With GGA-PBEsol, we obtain for Ba2 Nb1 O6 Ru1 (space group Pmmm, #47) a density of 7.175 g/cm³, a mean distance to the nearest neighbour of 2.147 Å, a lattice constant a of 4.033 Å, a lattice constant b of 4.056 Å, a lattice constant c of 7.989 Å and a mean distance from the Ru site to its 5 nearest neighbours of 2.025 Å.
With PBE+D3(BJ), we obtain for O1 Pd1 S1 (space group R3m, #160) a density of 5.339 g/cm³, a mean distance to the nearest neighbour of 2.193 Å, a lattice constant a of 3.290 Å and a mean distance from the Pd site to its 6 nearest neighbours of 2.216 Å.
Calculations on As2 Nb3 Sb2 Ta1 (space group Cm, #8) with GGA-PBE yield a density of 9.073 g/cm³, a mean distance to the nearest neighbour of 2.671 Å, a lattice constant a of 12.48 Å, a lattice constant b of 3.588 Å, a lattice constant c of 7.270 Å and a β of the conventional cell of 106.5 °.
With GGA-PBEsol, we obtain for N1 Ta1 (space group P6<sub>3</sub>/mmc, #194) a density of 15.24 g/cm³, a mean distance to the nearest neighbour of 2.222 Å, a lattice constant a of 2.892 Å, a lattice constant c of 5.864 Å and a mean distance from the Ta site to its 6 nearest neighbours of 2.222 Å. As measured, N1 Ta1 (P63/mmc) has a = 3.048, c = 4.918 Å (diffraction). As measured, N1 Ta1 (ε, hexagonal, P-62m) has a density of 13800 kg/m³.
With GGA-PBE, we obtain for Au1 C1 Sc1 (space group P6<sub>3</sub>mc, #186) a density of 9.184 g/cm³, a mean distance to the nearest neighbour of 2.340 Å, a lattice constant a of 3.799 Å, a lattice constant c of 7.347 Å and a mean distance from the C site to its 10 nearest neighbours of 2.809 Å.
Calculations on Hf1 S4 Zr1 (space group P-3m1, #164) with PBE+D3(BJ) yield a density of 5.087 g/cm³, a mean distance to the nearest neighbour of 2.546 Å, a lattice constant a of 3.616 Å, a lattice constant c of 11.47 Å and a mean distance from the Zr site to its 6 nearest neighbours of 2.553 Å.
With GGA-PBEsol, we obtain for N1 Zr1 (space group P6<sub>3</sub>/mmc, #194) a density of 6.356 g/cm³, a lattice constant a of 3.738 Å and a lattice constant c of 4.544 Å. Experimentally, N1 Zr1 (Fm-3m) has a density of 7.32 g/cm³ (theoretical density).
With rev-vdW-DF2, we obtain for Pb6C5Ge (space group P3m1) a density of 9.134 g/cm³, a mean distance to the nearest neighbour of 2.354 Å, a lattice constant a of 3.812 Å, a lattice constant c of 19.88 Å and a mean distance from the Pb site to its first shell of neighbours of 2.325 Å.
With DFT-LDA, we obtain for Al1 N3 Sc1 Y1 (space group P3m1, #156) a density of 5.102 g/cm³, a mean distance to the nearest neighbour of 2.194 Å, a lattice constant a of 3.157 Å, a lattice constant c of 7.651 Å and a mean distance from the Y site to its 6 nearest neighbours of 2.326 Å.
With GGA-PBEsol, we obtain for Au1 Pt1 (space group R-3m, #166) a density of 20.50 g/cm³, a mean distance to the nearest neighbour of 2.808 Å, a lattice constant a of 2.808 Å, a lattice constant c of 13.96 Å and a shortest distance from Au to another atom of 2.808 Å.
Calculations on Cu1 Fe1 Li4 O4 (space group P2/m, #10) with GGA-PBE yield a density of 3.634 g/cm³, a mean distance to the nearest neighbour of 1.944 Å, a lattice constant a of 5.380 Å, a lattice constant b of 2.787 Å, a lattice constant c of 6.689 Å and a β of the conventional cell of 105.8 °.
With r²SCAN, we obtain for Nb1 Si6 Ti1 W1 (space group P2, #3) a density of 6.533 g/cm³, a mean distance to the nearest neighbour of 2.532 Å, a lattice constant a of 4.708 Å, a lattice constant b of 6.501 Å, a lattice constant c of 4.718 Å and a β of the conventional cell of 119.8 °.